Calculated properties

## Ag2GaAlO4 (No. 12), at p = 10 GPa
HSE06@PBE results
computed band gap: 1.92 eV

## double perovskite MgPb2TeO6 (No. 225), +1% (001) biaxial strain
r²SCAN results
volume: 12.8 Å³/atom
expt.: unstrained MgPb2TeO6 (Fm-3m): volume 12.79 Å³/atom (diffraction)

## Sn2SiGe3 (No. 8), +1.5% [010] uniaxial strain
DFT-LDA results
density of states within about 0.4 eV of the Fermi level: 0.105 states/eV per atom

## ZnCdIn4Se8 (C2)
PET-OMat-S+D3(BJ) (machine-learned potential) results
bulk modulus: 33 GPa

## TiNbCuAl5 (No. 123), +2% (001) biaxial strain
PET-MAD-S 1.6 (machine-learned potential) results
volume: 15.8 Å³/atom

## Na4Br3Cl (No. 221), at p = 2 GPa
BLYP results
volume: 25.5 Å³/atom

## Pb3ZrSn2O9 (P4/mmm)
r²SCAN results
hole mass (harmonic mean over directions): 1.660 m_e

## CaOsO3 (I4/mcm)
GGA-PBE results
density: 7.673 g/cm³
mean distance to the nearest neighbour: 2.066 Å
lattice constant a: 5.612 Å
lattice constant c: 7.650 Å
mean distance from the Os site to its 6 nearest neighbours: 2.015 Å